C4H14GaN (Pnma): theory against experiment

Volume. Calculations give 8.97 Å³/atom with r2SCAN+rVV10. In the lab it is 9.77 Å³/atom (220 K, diffraction).